C2H4Cl2 (Pnma): theory against experiment

Volume. In the lab it is 13.62 Å³/atom (160 K, diffraction) and 13.24 Å³/atom (100 K, diffraction). Calculations give 12.4 Å³/atom with r2SCAN+rVV10.